Simulation summary

[r2SCAN] ordered InP₀.₆Sb₀.₄ (I4̄m2, No. 119): crystal density = 5.163 g/cm³, mean NN distance = 2.635 Å, unit-cell parameter a = 4.360 Å, cell parameter along the c axis = 30.80 Å, average nearest-neighbor distance at the 4-coordinate In site = 2.672 Å
[r2SCAN+D3(BJ)] BeZn3At8 (C2): crystal density = 6.494 g/cm³, mean NN distance = 2.643 Å, unit-cell parameter a = 9.069 Å, b-axis length = 11.72 Å, cell parameter along the c axis = 9.077 Å, β angle of the conventional unit cell = 92.67 deg
[PBEsol] MgMoRh2 (P4/mmm): crystal density = 9.326 g/cm³, mean NN distance = 2.681 Å, unit-cell parameter a = 2.843 Å, cell parameter along the c axis = 7.184 Å, average nearest-neighbor distance at the 12-coordinate Rh site = 2.745 Å
[r2SCAN] W₃TiCN₃ (Pmm2, No. 25): crystal density = 13.47 g/cm³, mean NN distance = 2.161 Å, unit-cell parameter a = 2.807 Å, b-axis length = 2.882 Å, cell parameter along the c axis = 9.956 Å, average nearest-neighbor distance at the 6-coordinate Ti site = 2.176 Å
[r2SCAN] Sr2Cu2InSi (P4mm): crystal density = 5.133 g/cm³, mean NN distance = 2.738 Å, unit-cell parameter a = 4.458 Å, cell parameter along the c axis = 7.246 Å, average nearest-neighbor distance at the 2-coordinate Cu site = 2.447 Å
[r2SCAN] LaTiBiO6 (P312): crystal density = 6.334 g/cm³, mean NN distance = 2.043 Å, unit-cell parameter a = 5.359 Å, cell parameter along the c axis = 5.185 Å, average nearest-neighbor distance at the 6-coordinate Ti site = 1.975 Å
[r2SCAN] Ag₂Ca (Imma, No. 74): crystal density = 6.145 g/cm³, mean NN distance = 2.902 Å, unit-cell parameter a = 4.678 Å, b-axis length = 7.283 Å, cell parameter along the c axis = 8.116 Å, average nearest-neighbor distance at the 4-coordinate Ag site = 2.776 Å; vs experiment: a = 4.68, b = 7.26, c = 8.14 Å (diffraction, on the paper's own axes)
[r2SCAN] Ca₃AsFBr₂ (P4/mmm, No. 123): crystal density = 3.241 g/cm³, mean NN distance = 2.831 Å, unit-cell parameter a = 5.663 Å, cell parameter along the c axis = 5.975 Å, average nearest-neighbor distance at the 4-coordinate F site = 2.831 Å
[r2SCAN] SrBO₃ (P1, No. 1): crystal density = 3.558 g/cm³, mean NN distance = 1.592 Å, unit-cell parameter a = 3.735 Å, b-axis length = 5.139 Å, cell parameter along the c axis = 7.663 Å, first-shell ⟨d⟩ at the Sr site = 2.596 Å
[r2SCAN] Hf₂CSi (P6₃/mmc, No. 194): crystal density = 10.67 g/cm³, mean NN distance = 2.406 Å, unit-cell parameter a = 3.269 Å, cell parameter along the c axis = 13.36 Å, average nearest-neighbor distance at the 3-coordinate Hf site = 2.275 Å
[r2SCAN] Zr₃O (R3̄c, No. 167): crystal density = 6.684 g/cm³, mean NN distance = 2.270 Å, unit-cell parameter a = 5.657 Å, cell parameter along the c axis = 15.58 Å, average nearest-neighbor distance at the 6-coordinate O site = 2.270 Å; vs experiment: a = 5.63, c = 15.592 Å (diffraction)
[r2SCAN] HgAg2SiTe4 (I-42m): crystal density = 6.271 g/cm³, mean NN distance = 2.643 Å, unit-cell parameter a = 6.323 Å, cell parameter along the c axis = 12.65 Å, average nearest-neighbor distance at the 4-coordinate Hg site = 2.891 Å
[r2SCAN] In₃NaP₂Se₂ (P4̄m2, No. 115): crystal density = 4.334 g/cm³, mean NN distance = 2.606 Å, unit-cell parameter a = 4.189 Å, cell parameter along the c axis = 12.83 Å, average nearest-neighbor distance at the 4-coordinate Na site = 2.842 Å
[r2SCAN] TeSe₃O₁₂ (P2, No. 3): crystal density = 5.235 g/cm³, mean NN distance = 1.804 Å, unit-cell parameter a = 4.605 Å, b-axis length = 7.968 Å, cell parameter along the c axis = 4.812 Å, β angle of the conventional unit cell = 91.31 deg
[r2SCAN] ordered RbCd₀.₅Zn₀.₅As (P6̄m2, No. 187): crystal density = 4.513 g/cm³, mean NN distance = 2.934 Å, unit-cell parameter a = 4.418 Å, cell parameter along the c axis = 10.85 Å, average nearest-neighbor distance at the 3-coordinate As site = 2.551 Å
[HSE06] BeCd₃SeTe₃ (Pmm2, No. 25): crystal density = 5.568 g/cm³, mean NN distance = 2.563 Å, unit-cell parameter a = 4.363 Å, b-axis length = 8.768 Å, cell parameter along the c axis = 6.300 Å, average nearest-neighbor distance at the 4-coordinate Cd site = 2.770 Å